Calculated properties

In the lab, CuBr (F-43m) shows a volume of 23.03 Å³/atom (diffraction). At the GFN1-xTB (tight binding) level, zinc-blende CuBr shows a mean atomic volume of 24.5 Å³/atom.
According to r2SCAN+SOC, ordered Hf₀.₅Ti₀.₅O₂ (I4₁/a, No. 88) has a mean atomic volume of 10.6 Å³/atom.
At the PBE level, W₂MoGe₂Si₄ (Imm2, No. 44) shows a mean atomic volume of 14.2 Å³/atom.
According to PET-OMAD-S+D3(BJ) (machine-learned potential), ordered SnS₁.₅Se₀.₅ (P2₁/m, No. 11) has a mean atomic volume of 21.8 Å³/atom.
According to PBE, Sr2OS (R-3m) has a mean atomic volume of 22.5 Å³/atom.
Experimentally, Al (Fm-3m) has a volume of 16.60 Å³/atom (diffraction). At the PBE+D3 level, dhcp Al (P6₃/mmc, No. 194) shows a mean atomic volume of 16.1 Å³/atom.
Experiment gives Ta3Sb (Pm-3n) a volume of 18.24 Å³/atom (diffraction). At the AM05 level, A15 Ta₃Sb shows a mean atomic volume of 18.0 Å³/atom.
At the SevenNet-l3i5 (machine-learned potential) level, TiNbO₄ (Cmmm, No. 65) shows a mean atomic volume of 11.5 Å³/atom.
At the PBEsol level, Pd₃Pt₃SiGe₂ (Pm, No. 6) shows a mean atomic volume of 14.8 Å³/atom.
Measurements on Mn (I-43m) find a volume of 12.21 Å³/atom (298 K, diffraction). According to PBE, Mn (Fm3̄m, No. 225) has a mean atomic volume of 10.7 Å³/atom.
At the PET-MAD-S 1.6 (machine-learned potential) level, CsTlClI (P4mm, No. 99) shows a mean atomic volume of 45.9 Å³/atom.
In the lab, HfN (Fm-3m) shows a volume of 11.53 Å³/atom (diffraction). According to PBE, rock-salt HfN (Fm-3m) has a mean atomic volume of 11.7 Å³/atom.